Calculated properties

crystal	symmetry	system	theory	computed electronic band gap [eV]	lab value
CCl2F3I	Cmce	-	GW (G₀W₀@PBEsol)	4.7	-
Sc2CS	R-3m	-	DFT (LDA)	0.0	-
CaLi4P2	R-3m	-	DD-RSH-CAM	1.9	-
AlBCu2S4	C2	-	DFT-PBEsol	1.8	-
C6H4ClNO	P21	-	evGW0@r2SCAN	2.6	-
FeNi3V2	P4/mmm	using the Mn2FeNi3 cell parameters	DFT (LDA)	0.0	-
Sb2U	Pa-3	-	DFT-PBEsol	0.0	Sb2U (P4/nmm): band gap 0 eV (a metal, no gap)
CLaSi2V2	P4/mmm	-	DFT (LDA)	0.0	-
C6H8Al2O4	P-1	-	HSE06+D3(BJ)	3.7	-
Bi2FInO4	C2/m	-	DFT-PBEsol	2.2	-
Ge5SiSn6	P3m1	(0001) biaxial strain, ε∥ = -2.4%, ε⊥ = 0	DFT-HSE06	0.0	-
In4BAs3Sb2	R3m	-	DFT-PBEsol	0.0	-